Simulation summary

According to PBE+D3(BJ), a two-dimensional (2D) nanosheet of trigonal ordered InSe0.5S0.5 (P3m1, trigonal) (layer count 4) has a calculated bandgap of 0.74 eV. At the r2SCAN level, the (110) surface of NaBi (P4/mmm) (4.8 Å film) shows an average nearest-neighbor distance ⟨dNN⟩ of 3.210 Å, a distance between the top and bottom atomic planes of the slab of 2.607 Å and a shortest interatomic contact of 3.099 Å. According to PBE, the (010) surface of Ti3CN2 (C2/c) (9.0 Å film) has a density of states N(E) averaged over approximately EF ± 0.2 eV of 0.451 states/eV per atom. According to PBEsol+D3(BJ), a neutral vacant Mg site (VMg) in cubic MgO (magnesium oxide) (Fm-3m, cubic) (54-site supercell) has a net spin magnetisation per cell of 1.957 μB and a max. atomic spin moment ms of 0.190 μB. At the PBEsol level, monoclinic ordered NaCl0.6Br0.4 (C2/m, monoclinic) shows a calculated minimum direct energy gap of 4.455 eV. According to PBEsol, rhombohedral BiAs (bismuth arsenide) (R3m, rhombohedral) has a lattice parameter a of 4.180 Å, a lattice parameter c of 10.80 Å, a density ρ of 8.656 g/cc, an average nearest-neighbor distance ⟨dNN⟩ of 2.827 Å and a mean As–neighbor distance (6 nearest neighbors) of 3.022 Å. According to r2SCAN+SOC, a Ga substitutional on Hg (GaHg) in tetragonal Ba2CuHgS4 (barium copper mercury sulfide) (P4/mmm, tetragonal) (1/4 substitution) has a density of states N(E) averaged over approximately EF ± 0.4 eV of 0.096 states/eV per atom. According to PBE, a two-dimensional (2D) nanosheet of Zr3PtSe8 (zirconium platinum selenide) (remark: doubtful: it includes the strain energy of another functional's geometry) has an alloy formation energy referenced to the corresponding PtSe2 and ZrSe2 sheets of 68.54 meV atom⁻¹. At the r2SCAN+rVV10 level, a two-dimensional (2D) nanosheet of rhombohedral As2PbSe2Te2 (R-3m, rhombohedral) (layer count 2) shows an EA of 4.53 eV. At the HSE06@PBE level, the (100) surface of ZrO2 (P42/nmc) (7.2 Å film) shows a calculated bandgap of 5.37 eV. Experiment gives bulk ZrO2 (tetragonal, P42/nmc) a band gap of 5.8 eV. According to LAK, monoclinic H2MnO2 (C2/m, monoclinic) has a max. atomic spin moment ms of 4.556 μB. When H2MnO2 (P-3m1) is measured, the ordered moment is 4.95 μB (for Mn, at a low temperature). At the PBEsol level, a neutral vacant Pt site (VPt) in tetragonal MnFePtNi intermetallic (P4mm, tetragonal) (32-site supercell) shows a density of states N(E) averaged over approximately EF ± 0.4 eV of 0.935 states/eV per atom, a near-EF spin polarization of -29.75 %, a net spin magnetisation per cell of 59.09 μB and a max. atomic spin moment ms of 3.379 μB.